Calculations on YInSc2Te2 (space group P4mm) ((001) in-plane biaxial strain of +1.6%) with LDA+SOC yield a DOS within ~0.2 eV of EF of 0.977 states/eV per atom.
Calculations on CaZnTa2N2O4 (space group I-42m) with r2SCAN meta-GGA yield an atomic volume of 12 Å³ per atom.
With GGA-PBEsol, we obtain for Ru2AuAl3 (space group P4/mmm) (on the lattice of Ru2CuAl3) a (ρλ)_c of 22.52 10⁻¹⁶ Ω m².
With HSE06 hybrid DFT, we obtain for Nb4MoWC2N4 (space group Cm) a computed band gap of 0.0 eV.
With HISS, we obtain for BaIn2PbO6 (space group R-3) an incompressibility of 95 GPa.
With PET-MAD-S 1.6 (machine-learned potential), we obtain for Lu2C3N6 (space group R-3c) an atomic volume of 15 Å³ per atom. Experiment gives Lu2C3N6 (R-3c) a volume of 15.13 Å³/atom (293 K, diffraction).
With GGA-PBEsol, we obtain for Sr2MgS3 (space group P-3m1) an atomic volume of 23 Å³ per atom.
Calculations on YAlB (space group Cmcm) with r2SCAN meta-GGA yield an electron-phonon mass enhancement parameter λ of 0.491 and a mean free path of electrons at 300 K of 5.761 nm.